Computed values

When ZrO2 (phase not stated) is measured, the band gap is 5.8 eV (gate oxide). Within HSE, anatase-type zirconium(IV) oxide (space group I41/amd, #141) is found to have a computed E_gap of 5.60 eV.
LiCu2 (space group P6/mmm) was studied in PET-OMat-S (machine-learned potential), where its V/N equals 12.7 Å3/atom.
Experiment gives CdS (F-43m) a band gap of 2.4 eV (zincblende, 300 K, direct). zinc-blende cadmium monosulfide (space group F-43m, #216) was studied in WC, where its computed E_gap equals 0.98 eV.
As measured, VSe (P63/mmc) has a volume of 16.59 Å³/atom (diffraction). VSe (space group P63/mmc) was studied in GGA-PBE (remark: not the ground state), where its V/N equals 17.8 Å3/atom.
tetragonal AlB2N2P (space group I-4m2, #119) (-3.6% uniaxial strain along [100]) was studied in GGA-PBEsol (remark: doubtful), where its lattice contribution to the c-axis thermal conductivity at room temperature equals 79.19 W/m-K.
As measured, unstrained RuO2 (P42/mnm) has a resistivity of 36 μΩ cm (along c, 295 K, AC four-probe). As measured, unstrained RuO2 (rutile, P42/mnm) has a resistivity of 35.2 μΩ cm (300 K). Within GGA-PBEsol, rutile ruthenia (-0.5% uniaxial strain along [001]) is found to have an e-ph resistivity at room temperature (I ∥ ab) of 42.10 μΩ-cm, a phonon-limited resistivity along the c axis at room temperature of 43.45 μΩ-cm, an electron-phonon coupling parameter of 1.116 and an electron mean free path at room temperature of 4.273 nm.
Measurements on unstrained CdF2 (Fm-3m) find a bulk modulus of 105.4 GPa (adiabatic). Within optB88-vdW, fluorite cadmium difluoride (space group Fm-3m, #225) (on the lattice of HgF2) is found to have a K0 of 71 GPa.
B2AsSb (space group R3m) (-1.5% uniaxial strain along [0001]) was studied in PBEsol on HSE06 bands + SOC, where its electron mobility (directional average, 300 K) equals 539.1 cm2/V·s, its electron mobility μe in the loading direction at room temperature equals 449.5 cm2/V·s, its average electron mobility perpendicular to the stress at room temperature equals 584.0 cm2/V·s, its 300 K hole mobility μp, avg. over crystal directions equals 2637 cm2/V·s, its hole mobility parallel to the applied stress at room temperature equals 1170 cm2/V·s and its average hole mobility perpendicular to the stress at room temperature equals 3371 cm2/V·s.
Experiment gives unstrained SiC (3C, F-43m) a hole mass of 0.45 m_e. Within GGA-PBE, 3C-carborundum (-1.2% uniaxial strain along [110]) is found to have a mh* (harmonic average over directions) of 0.502 m0, an E(ε) − E(0) of 2.184 meV per atom and a uniaxial stress (+ tensile, − compressive) of -5.717 GPa.
trigonal SrGaGeH (space group P3m1, #156) was studied in GGA-PBEsol, where its computed lowest direct bandgap equals 0.432 eV.
Experimentally, K (Im-3m) has a volume of 72.23 Å³/atom (78 K, diffraction). Within PBEsol+SOC, body-centered cubic elemental potassium is found to have a V/N of 70.8 Å3/atom.
Within PET-OMAD-S (machine-learned potential), Zr3TiC4 (space group Pm-3m) is found to have a transverse sound velocity vt of the polycrystalline aggregate of 4.786 km s⁻¹ and a ΘD (elastic) of 687.4 K.